Fe4Pt2NiPdB4 (space group Amm2, #38) by GGA-PBE → density of states within about 0.4 eV of the Fermi level 0.688 states/eV per atom, spin polarisation near the Fermi level -33.97 %
honeycomb Na2IrO3, neutral sodium monovacancy (site 3 of 3), 36 atoms/cell by GGA-PBEsol → density of states within about 0.4 eV of the Fermi level 0.491 states/eV per atom, spin polarisation near the Fermi level -29.18 %, net spin moment of the cell 6.449 μB, largest spin moment on one atom 0.475 μB
Zr3TiSe8 (space group Pmm2, #25), sheet, 2L by r2SCAN+D3(BJ) (remark: doubtful) → electron affinity 5.62 eV
InGa3Al2P6 (space group P3m1), neutral P vacancy (site 3 of 6), 36-atom cell by GGA-PBE (remark: doubtful) → net spin moment of the cell 0.250 μB, largest spin moment on one atom 0.029 μB
YB6 (space group Pm-3m), neutral B vacancy, 28-atom cell by r²SCAN → density of states within about 0.4 eV of the Fermi level 0.139 states/eV per atom
HfZr4N5 (space group R-3m, #166) by GGA-PBE (remark: doubtful: it includes the strain energy of another functional's geometry) → energy of formation -1.75 eV per atom
ZrTiN2 (space group Pmmn, #59) by GGA-PBE → volume 10.9 Å³ per atom
TiMoS3Se (space group P3m1, #156), titanium-site niobium, substitution level 1/4 by r2SCAN+D3(BJ) → lattice constant a 3.273 Å, lattice constant c 12.40 Å, mean distance from the doped site to its 6 nearest neighbours 2.491 Å, change in volume per atom 0.216 %
InGa3Te2Se2 (space group P3m1, #156), gallium-site lead (site 2 of 3), substitution level 1/12 by LDA (remark: doubtful: the moment doesn't fit the electron count, so bands are partly filled on this k-mesh) → net spin moment of the cell 0.556 μB, largest spin moment on one atom 0.109 μB
HfZrSnS6 (space group P3m1, #156), sulfur-site bismuth (site 2 of 6), substitution level 1/24 by r2SCAN+rVV10 → theoretical gap between filled and empty levels 0.000 eV
GaN (space group P6_3mc, #186), neutral nitrogen monovacancy, +4.5% biaxial (0001) strain, 36-atom supercell, N-rich conditions by GGA-PBE → defect formation energy 3.31 eV
HfSn3S8 (space group P-3m1, #164), sheet, 1L nanosheet by r2SCAN+D3(BJ) → theoretical smallest direct gap 1.349 eV
AlB2-type ScB2 (space group P6/mmm, #191) by BLYP (remark: doubtful: it includes the strain energy of another functional's geometry) → energy of formation -0.86 eV per atom [experiment: formation enthalpy -307 kJ/mol (298 K, solute-solvent drop calorimetry)]
Mg4Te3S (space group Pm-3m) by PET-OMAD-S (machine-learned potential) → elastic Debye temperature 319.6 K
Cd6SSe5 (space group R3, #146), cadmium-site gold (site 3 of 4), substitution level 1/12 by GGA-PBEsol (remark: doubtful) → net spin moment of the cell 0.480 μB, largest spin moment on one atom 0.095 μB
marcasite-type RuAs2 (space group Pnnm), Mn substituting for Ru, 1 in 8 by AM05+U (remark: doubtful) → net spin moment of the cell 3 μB
Ga3Al2As2Sb3 (space group Cm, #8), neutral arsenic monovacancy, 30-atom simulation cell, with respect to the elemental phases by GGA-PBEsol → defect formation energy 2.81 eV
GeSi2 (space group C2/m, #12), germanium-site gallium, x_Ga = 12.5% by BLYP → theoretical widest gap near the Fermi level 0.526 eV, theoretical gap between filled and empty levels 0.000 eV
HfTiO4 (space group P2_1, #4), (001)-oriented surface, 10.2-Å-thick slab by SevenNet-l3i5+D3(BJ) (machine-learned potential) → surface energy 2.71 J/m²
TiSiC2 (space group R3m, #160), (11-20)-oriented surface, 9.6-Å-thick slab by HSE03 → theoretical smallest direct gap 1.554 eV
ScInAlN3 (space group P3m1, #156) by GGA-PBEsol → volume 10.7 Å³ per atom
Hf3ZrO8 (space group Pmm2), neutral Hf vacancy (site 1 of 2), 24-atom cell by optB86b-vdW → net spin moment of the cell 4 μB, largest spin moment on one atom 0.584 μB
GaBP2 (space group P-4m2, #115), gallium-site iron, substitution level 1/8 by GGA-PBE → lattice constant a 3.439 Å, lattice constant c 5.250 Å, mean distance from the doped site to its 4 nearest neighbours 2.193 Å, change in volume per atom -2.419 %
Li2AuNiO4 (space group I-4m2) by PW91 → volume 10.0 Å³ per atom